Within BEEF-vdW, a neutral As vacancy (next to 4 Ga) in InGa2AsSb2 (Pm) (24-atom cell, from the pure elements) (remark: doubtful: it includes the strain energy of another functional's geometry) is found to have a formation energy of 2.17 eV.
Within GAM, Y2OS2(001) surface (P21/c, #14) (film 10.1 angstroms in thickness) is found to have a conduction band minimum below the vacuum level of 3.33 eV.
V8Ir (I4/mmm, #139) was studied in PET-OMat-S (machine-learned potential), where its cell volume per atom equals 13.5 A^3/atom.
Within MS-PBEl, a neutral interstitial H atom (H(i)) in ZnGaBi (F-43m, #216) (24-atom simulation cell, with respect to the elemental phases) (remark: doubtful: it includes the strain energy of another functional's geometry) is found to have a formation energy of 0.85 eV.
Measurements on SrSnO3 (Pnma) find an ionisation energy of 7.923 eV (film, 11 nm, in situ UPS). Within AM05, the (110) surface of SrSnO3 (Cmcm) (12.2 Å film) is found to have an ionization energy of 4.37 eV.
A 2D form of CrSb3S8 (R-3m, #166) (2 monolayers) was studied in r2SCAN+rVV10, where its vacuum work function equals 5.51 eV.
Within PET-OMat-S (machine-learned potential), a neutral Cu vacancy (8-fold site) in MnCu3Al4 (P4/mmm) (32-atom cell, from the pure elements) is found to have a formation energy of 0.51 eV.
Al4SnGeTe2 (I-4) was studied in PBEsol, where its harmonic average of the effective mass of holes over crystal directions equals 0.183 m0 and its ΔH_mix relative to Al2GeTe (I-42d) and Al2SnTe (I-42d) equals 6.037 meV per atom.
KSnBr3(100) surface (Cmcm, #63) (film 4.3 angstroms in thickness) was studied in HISS (remark: doubtful: it includes the strain energy of another functional's geometry), where its surface energy σ equals 0.09 J/m^2.
Within r²SCAN, Au substituting for Ni in wolframite-type NiMoO4 (P2/c) (1 in 4) (remark: not the ground state) is found to have a net spin magnetic moment per cell of 6.975 μ_B and a largest on-site spin moment of 1.665 μ_B.
Y5PtZn4(101) surface (P4/mmm, #123) (film 13.8 angstroms in thickness) was studied in AM05 (remark: doubtful: it includes the strain energy of another functional's geometry), where its surface energy σ equals 1.51 J/m^2.
Within PBEsol, K2MoO2S2(001) surface (C2/c, #15) (film 12.3 angstroms in thickness) is found to have a conduction band minimum below the vacuum level of 3.60 eV.
Sc4C2F3 (P-3m1) was studied in BEEF-vdW, where its cell volume per atom equals 13.7 A^3/atom.
Sc2AlNbO7(010) surface (Cm, #8) (film 13.3 angstroms in thickness) was studied in LDA (remark: doubtful: it includes the strain energy of another functional's geometry), where its surface energy σ equals 1.49 J/m^2.
La2Pd2Au3(001) surface (C2/m, #12) (film 6.7 angstroms in thickness) was studied in r²SCAN, where its surface energy σ equals 1.18 J/m^2.
Pd7GaAs2 (I4/mmm, #139) was studied in PBEsol (remark: without LO-TO splitting), where its ω_max(Γ) equals 248 cm⁻¹.
The (100) surface of HfTi2Si2 (P4/mbm) (6.9 Å film) was studied in HSE12s, where its DOS near EF (about ±0.2 eV) equals 0.910 states/eV per atom.
Pt on the Pd site (PtPd) (4-fold site) in Co3Pd2CuSe8 (R3m, #160) (on 1 of 4 sublattice sites) was studied in MACE-MPA-0 (machine-learned potential), where its energy of substitution equals 0.24 eV.
SrSeO3(100) surface (P21/m, #11) (film 8.4 angstroms in thickness) was studied in r²SCAN, where its surface energy σ equals 0.67 J/m^2.
Within HSE06, Na substituting for Bi in tetradymite-type Bi2Te2Se (R-3m) (1 in 14) (remark: doubtful: it includes the strain energy of another functional's geometry) is found to have an energy of substitution of 0.40 eV.
Within PBEsol, As on the Ge site (AsGe) in ZrNiGe (P4/nmm, #129) (on 1 of 8 sublattice sites) is found to have an energy of substitution of -0.52 eV.
Pt3Cu(10-10) surface (R-3m, #166) (film 4.7 angstroms in thickness) was studied in r²SCAN, where its DOS near EF (about ±0.2 eV) equals 1.314 states/eV per atom.
Within PBEsol, NbVFe2 (P4/mmm, #123) is found to have a length of lattice vector a of 2.791 Å, a lattice constant c of 6.401 Å, a calculated density of 8.510 g/cc, a mean nearest-neighbour (NN) spacing of 2.470 Å and a shortest interatomic contact of 2.393 Å.
Cr on the W site (CrW) in W2B (I4/mcm, #140) (on 1 of 16 sublattice sites) was studied in r²SCAN, where its DOS near EF (about ±0.4 eV) equals 0.525 states/eV per atom.
Si on the P site (SiP) in SrTiP2O8 (C2/c, #15) (on 1 of 8 sublattice sites) was studied in PBEsol, where its net spin magnetic moment per cell equals 0.987 μ_B and its largest on-site spin moment equals 0.269 μ_B.
A neutral Mo monovacancy (VMo) in ZrMoO4 (Cmmm, #65) (24-atom host supercell) was studied in PBEsol+DMFT, where its largest screened d-shell local moment in the paramagnetic phase equals 1.756 μ_B and its largest instantaneous d-electron local moment equals 2.143 μ_B.
Y2Pt9Ag (P4/mmm, #123) was studied in MS-B86bl, where its DOS near EF (about ±0.4 eV) equals 0.765 states/eV per atom.
Within PBEsol, K on the Na site (KNa) in NaBH3 (P-1, #2) (on 1 of 12 sublattice sites) (remark: doubtful: the cell may not be fully relaxed) is found to have a calculated largest gap near EF of 4.604 eV and a calculated gap between the highest occupied and lowest unoccupied levels of 4.604 eV.
Within r²SCAN, a neutral Si interstitial in MgRuSi4 (Fmmm) (24-atom cell, from the pure elements) (remark: doubtful: the cell, or its vacuum, may be too small for this result) is found to have a formation energy of 2.40 eV.
Experimentally, undoped GaAs (zincblende, F-43m) has a band gap of 1.4 eV. Na on the Ga site (NaGa) in cubic GaAs (on 1 of 16 sublattice sites) was studied in r²SCAN (remark: doubtful: the moment doesn't fit the electron count, so bands are partly filled on this k-mesh), where its calculated largest gap near EF equals 0.674 eV and its calculated gap between the highest occupied and lowest unoccupied levels equals 0.000 eV.
Within r²SCAN, YRuRhSn(110) surface (F-43m, #216) (film 4.6 angstroms in thickness) is found to have a mean nearest-neighbour (NN) spacing of 2.724 Å, a z_max − z_min of the slab's atomic positions of 2.872 Å and a shortest interatomic contact of 2.712 Å.
Ti5ReMo2 (Pmm2, #25) was studied in HSEsol, where its DOS near EF (about ±0.4 eV) equals 0.896 states/eV per atom and its ΔH_mix relative to Ti5Mo3 (Pmm2) and Ti5Re3 (Pmm2) equals 1.652 meV per atom.